Computed values

When trigonal ordered NbS$_{1.5}$Se$_{0.5}$ (space group P3m1) is calculated with vdW-DF-C09, the volume is 19.5 Å³/atom.
When hexagonal LiPt$_{2}$Sn (space group P6$_{3}$/mmc) (+0.75% equibiaxial strain in (0001)) is calculated with DFT-PBE, the volume is 18.2 Å³/atom.
When Hf3ZrO8 (space group P-4m2) (+1.5% uniaxial strain along [100]) is calculated with DFT-PBE, the volume is 11.4 Å³/atom.
When cubic LiMg$_{2}$Pt (space group Fm$\bar{3}$m) (+1% equibiaxial strain in (001)) is calculated with revPBE, the volume is 17.1 Å³/atom.
When trigonal Mg$_{2}$Zn$_{2}$S$_{3}$Se (space group P3m1) is calculated with DFT-r2SCAN, the volume is 21.9 Å³/atom.
When LuAgS2 (space group I41/amd) (-1.6% biaxial strain in the (100) plane) is calculated with DFT-r2SCAN, the volume is 20.6 Å³/atom.
We ran PET-MAD-S 1.6 (machine-learned potential) on CsKF2 (space group P4/mmm) and found that its volume is 23.7 Å³/atom.
We ran RPBE on cuprite-type Ag$_{2}$O and found that its volume is 19.6 Å³/atom. Measurements on Ag2O (Pn-3m) find a volume of 17.98 Å³/atom (diffraction).